Simulation summary

GLLB-SC predicts that a sheet of TiSn2S6 (C2/m) (1 layer) has a calculated band-gap energy of 1.4 eV.

GGA-PBE predicts that a (010)-oriented surface of Ba1 C1 Cl1 N1 S1 (P21/m) (11.4 Å film) has a valence band maximum below the vacuum level of 5.6 eV.

HSEsol predicts that C_{N} (site 2 of 2) in a sheet of Br2 N2 Nb1 Sc1 (25% C) has a calculated highest occupied to lowest unoccupied eigenvalue gap of 0.000 eV.

PBE0@PBE gives germanium disulfide (GeS2) (P42/nmc) a calculated widest band gap in the vicinity of the Fermi level of 2.873 eV and a calculated highest occupied to lowest unoccupied eigenvalue gap of 2.873 eV. In experiments on GeS2 (phase not stated), the band gap is 3.4 eV.

GGA-PBEsol gives Al2 B5 Ga1 N8 (Pm) a mean electronic dielectric constant ε∞ of 4.993 and a n_avg (long-wavelength limit, mean over directions) of 2.234.

GGA-PBE gives In_{Mg} in As2 Mg2 Sr1 (P-3m1) (under -3% of biaxial strain in the (0001) plane (on the ordered crystal's own axes), 25% In) (remark: doubtful: the moment doesn't fit the electron count, so bands are partly filled on this k-mesh) a total magnetization of the cell of 0.552 Bohr magnetons and a largest atomic spin magnetic moment of 0.095 Bohr magnetons.

PBE0@PBE predicts that a (010)-oriented surface of Al1 As5 Ga4 (Cm) (4.1 Å film) has a calculated smallest valence-to-conduction band gap at the same k-point of 3.107 eV. Experiment gives Al0.2Ga0.8As (alloy, F-43m) a band gap of 1.7 eV (film, host layers of quantum well solar cell).

AM05 gives Ge1 Si1 Ti1 (Fdd2) an electronic density of states near the Fermi level (within about 0.2 eV) of 0.350 states/eV per atom.

DFT-LDA gives the (100) surface of Na2Au (I4/mcm) (11.1 Å film) (remark: doubtful) an electronic density of states near the Fermi level (within about 0.2 eV) of 0.310 states/eV per atom.

PBE0@PBE gives a (110)-oriented surface of Br1 Cl1 Rb2 (P4/mmm) (11.6 Å film) a valence band maximum below the vacuum level of 6.7 eV.

GGA-PBE gives RuIrGaAl (P4mm) an electronic density of states near the Fermi level (within about 0.2 eV) of 0.391 states/eV per atom and a mean Fermi velocity ⟨vF⟩ of 5.686 10⁵ m/s.

GGA-PBE predicts that As3 Ga1 In4 Sb2 (Cm) (remark: doubtful: it includes the strain energy of another functional's geometry) has an E_mix (ref. In4GaSb5 and In4GaAs5, both Imm2) of 9.492 meV/atom.

vdW-DF-C09 gives Sb_{Mo} (next to 6 Te) in Mo2 S1 Se1 Te2 (P3m1) (1 in 8) a calculated highest occupied to lowest unoccupied eigenvalue gap of 0.000 eV.

GGA-PBEsol gives V_{N} (q = 0) (next to 4 B) in Al1 B3 N4 (Amm2) (48-atom cell) a total magnetization of the cell of 1 Bohr magnetons and a largest atomic spin magnetic moment of 0.104 Bohr magnetons.

rev-vdW-DF2 gives Al1 B2 Ga2 N8 Sc3 (C2) an average electron effective mass of 2.87 m_0.

GGA-PBE predicts that a neutral H vacancy in LiH (Fm-3m) (54-atom cell, Li-rich) has an E_form of 0.5 eV.

r2SCAN meta-GGA gives Hf_{Zr} in C2 Ti1 Zr1 (R-3m) (1 in 7) an electronic density of states near the Fermi level (within about 0.4 eV) of 0.144 states/eV per atom.

GLLB-SC gives argutite (germania) a calculated smallest valence-to-conduction band gap at the same k-point of 3.814 eV. Experiment gives GeO2 (P42/mnm) a band gap of 4.68 eV (rutile).

PET-OMat-S+D3(BJ) (machine-learned potential) predicts that a neutral Li-on-Mg antisite in LiMgAs (F-43m) (48-atom cell, from the pure elements) has an E_form of 0.5 eV.

DFT-LDA gives a (111)-oriented surface of Ni1 Ti2 (Fm-3m) (16.7 Å film) a calculated band-gap energy of 0.0 eV.

r2SCAN meta-GGA predicts that a (10-10)-oriented surface of Al1 In1 O3 (P63/mmc) (11.3 Å film) has an E_surf of 1.2 J/m².

AM05 gives a (001)-oriented surface of α-Sr2VO4 (I4/mmm) (18.9 Å film) (remark: doubtful: it includes the strain energy of another functional's geometry) an E_surf of 0.7 J/m².

PBEsol+D3(BJ) predicts that a sheet of 2H-SnS2 (P-3m1) (2 layers) has an average electron effective mass of 0.37 m_0.

GGA-PBEsol predicts that Mo2 Nb1 Ta1 (Fm-3m) has an average volume per atom of 16 Å^3/atom.

GGA-PBE predicts that Au1 Pt1 (P4/mmm) (remark: doubtful) has an electronic density of states near the Fermi level (within about 0.4 eV) of 0.794 states/eV per atom.

HSE06@PBE gives a (111)-oriented surface of cubic rubidium hexaiodoplatinate (19.3 Å film) a valence band maximum below the vacuum level of 6.0 eV.

HSE06+D3(BJ) gives a sheet of β-GaSe (P63/mmc) (1 layer) a calculated band-gap energy of 3.0 eV. Measurements on GaSe (P63/mmc) find a band gap of 2.3 eV (film, 3 layers, 77 K, scanning tunnelling spectroscopy).

HSE06 hybrid DFT gives V_{N} (q = 0) (site 2 of 4) in Al2 Ga1 N6 Sc3 (R3) (24-atom cell) a calculated widest band gap in the vicinity of the Fermi level of 1.306 eV, a calculated highest occupied to lowest unoccupied eigenvalue gap of 0.899 eV, a total magnetization of the cell of 1 Bohr magnetons and a largest atomic spin magnetic moment of 0.068 Bohr magnetons.

GGA-PBE predicts that a two-dimensional crystal of Bi2 Sb4 Se3 Te6 has a valence band maximum below the vacuum level of 5.1 eV.

GGA-PBEsol predicts that a (10-10)-oriented surface of N3 Nb1 Zr2 (P-3m1) (8.3 Å film) has an electron work function of 3.8 eV.

PET-MAD-S 1.6 (machine-learned potential) gives a (11-20)-oriented surface of C2 Ga1 V1 (P63mc) (6.6 Å film) an E_surf of 1.9 J/m².

r2SCAN meta-GGA predicts that H_{i} (q = 0) in tetragonal tungsten disilicide (I4/mmm) (under +1% of biaxial strain in the (001) plane, 27-atom cell) has an electronic density of states near the Fermi level (within about 0.4 eV) of 0.121 states/eV per atom.